First-principles data

With SevenNet-0 (machine-learned potential), we obtain for monoclinic Mg3 S1 Se1 Te1 (space group Cm) a formation energy of -1.17 eV/atom. With r²SCAN+rVV10, we obtain for trigonal beryllium telluride (space group P3̄m1) a calculated band gap of 2.23 eV. When BeTe (F-43m) is measured, the band gap is 2.8 eV. Calculations on rhombohedral C1 Ca1 P2 (space group R3̄m) with PET-MAD-S 1.6 (machine-learned potential) (remark: without LO-TO splitting) yield a highest zone-center phonon of 1396 cm-1. With DFT (PBEsol), we obtain for rhombohedral Cd5 Mg1 S1 Se5 (space group R3) a bulk modulus of 52 GPa. With DFT (PBEsol), we obtain for trigonal ordered Ge₀.₁₂₅Si₀.₈₇₅ (space group P3m1) (biaxial ε∥ = -0.5%, (101̄0) plane) a volume of 20.1 Å³/atom. Calculations on tetragonal Mg1 Rh4 Zn3 Zr4 (space group I4mm) (-2.4% [001] uniaxial strain) with HSE12s yield a density of states within about 0.4 eV of the Fermi level of 0.481 states/eV per atom, an energy relative to the unstrained cell of 3.766 meV/atom and a uniaxial stress, positive in tension of -3.245 GPa. With DFT (PBEsol), we obtain for hexagonal aluminium diboride (space group P6/mmm) a lowest optical phonon at the zone centre (negative if imaginary) of 300.1 cm⁻¹. With r2SCAN meta-GGA, we obtain for hexagonal Al1 Cu3 Ni2 (space group P6/mmm) a volume of 12.5 Å³/atom. Calculations on ScHf2N3 (space group Immm) with r2SCAN meta-GGA (remark: doubtful: two programs disagree under PBEsol) yield a formation energy of -2.05 eV/atom. Calculations on rhombohedral thallium bismuth disulfide (space group R3m) with r2SCAN meta-GGA yield a formation energy of -0.48 eV/atom. With GFN1-xTB (tight binding), we obtain for trigonal Al4 As3 In2 P3 (space group P3m1) a volume of 23.2 Å³/atom. With DFT (PBEsol), we obtain for orthorhombic Cd3 Mg1 Se1 Te3 (space group Pmm2) (uniaxial ε_[010] = +2%, ε⊥ = 0) a calculated smallest direct gap of 0.767 eV. With OFR2, we obtain for rhombohedral ordered Zr₀.₅Ti₀.₅N (space group R3̄m) a density of states within about 0.2 eV of the Fermi level of 0.397 states/eV per atom, a mean Fermi velocity of 6.664 10⁵ m/s and an energy relative to the P-6m2 structure of -83.64 meV/atom. With DFT (PBEsol), we obtain for CsKZrF6 (space group P312) a volume of 23.0 Å³/atom. Calculations on rhombohedral Br1 H1 N2 Sr4 (space group R3̄m) with HSE06 hybrid DFT yield an electron effective mass of 0.76 m_e. Calculations on RbCs2Bi (space group Fm-3m) with HSE06 hybrid DFT yield a volume of 50.9 Å³/atom. Calculations on rhombohedral Al2 As3 Ga1 (space group R3) with r²SCAN+D3(BJ) yield a calculated band gap of 1.62 eV. Calculations on trigonal C1 N1 Nb4 (space group P3̄m1) with AM05 yield a volume of 13.6 Å³/atom. With r2SCAN meta-GGA, we obtain for K3Cu3P2 (space group R-3m) (at 4 GPa) (remark: without LO-TO splitting) a highest zone-center phonon of 399 cm-1. With AK13, we obtain for monoclinic As1 Na1 S2 (space group Pm) (constrained to the NaSbS₂ lattice) a calculated band gap of 0.87 eV. As measured, unstrained As1 Na1 S2 (P21/c) has a band gap of 2.23 eV. With HSE06 hybrid DFT, we obtain for monoclinic Ag4 Ge1 S6 Si1 (space group Cm) a calculated band gap of 1.11 eV. Calculations on tetragonal Au2 Cu1 Sc3 (space group P4/mmm) with HSE06 hybrid DFT (remark: doubtful: it includes the strain energy of another functional's geometry) yield a formation energy of -0.66 eV/atom. With r²SCAN+D3(BJ), we obtain for rhombohedral bismuth triselenide (+2.4% [112̄0] uniaxial strain) a calculated band gap of 0.55 eV. Experimentally, unstrained Bi2Se3 (tetradymite, R-3m) has a band gap of 0.27 eV (298 K). With r²SCAN+rVV10, we obtain for monoclinic Al1 Be1 In1 S2 Se2 (space group C2) a volume of 22.2 Å³/atom.